Simulation summary

MgSc2GeN4 (I-42m), uniaxially strained by -1% along [100] by HSE06 hybrid DFT → theoretical Eg (direct) 4.373 eV, elastic strain energy 0.390 meV atom⁻¹, uniaxial stress σ (positive in tension) -0.894 GPa
Sr2InBi5 (I4/mmm), at the lattice parameters of Ca2InBi5 by PET-OMat-S (machine-learned potential) → bulk elastic modulus 49 GPa
CuMnPO5 (P-1) by r2SCAN meta-GGA → volumetric mass density 4.304 g/cm^3, avg. NN distance rNN 1.663 Å, cell length a 5.236 Å, lattice parameter b 5.337 Å, lattice parameter c 6.993 Å, avg. NN distance at the Cu site (6 neighbors) 2.141 Å
Ga3InAlN5 (R3m) by PET-OMat-S (machine-learned potential) → lowest zone-centre optic mode frequency (negative when imaginary) 84.68 1/cm
AsPTe3 (C2/m) by r2SCAN+D3(BJ) → cell length a 19.93 Å, lattice parameter b 3.967 Å, lattice parameter c 6.899 Å, volumetric mass density 5.992 g/cm^3, avg. NN distance rNN 2.774 Å, conventional unit-cell parameter β 96.67 °
Fe2P-type palladium silicide, biaxial ε∥ = -3%, (11-20) plane by PET-OMAD-S (machine-learned potential) → cell volume per atom 13.7 Å³/atom [lab value: unstrained Pd2Si (P-62m): volume = 13.94 Å³/atom (diffraction)]
UPt2 (Cmcm) by DFT (PBEsol) → net magnetization 0.35 μB per atom
AgCu2GaTe4 (Pmm2) by HSE06 hybrid DFT → N(E) within ~0.4 eV of EF 0.482 states/eV per atom
Fe2CoPt (P-6m2) by EAM (force field) (remark: without LO-TO splitting) → ω_max(Γ) 280 1/cm
L12 Mn3Ge (Pm-3m) by r2SCAN meta-GGA → Debye temperature derived from elastic moduli 456.2 K
Ba4SSe3 (R-3m) by HSE06 hybrid DFT → theoretical Eg (direct) 3.123 eV, hole conductivity effective mass (directional harmonic mean) 0.533 mₑ
HgZnTe2 (P3m1) by vdW-DF2 → enthalpy of formation -0.21 eV atom⁻¹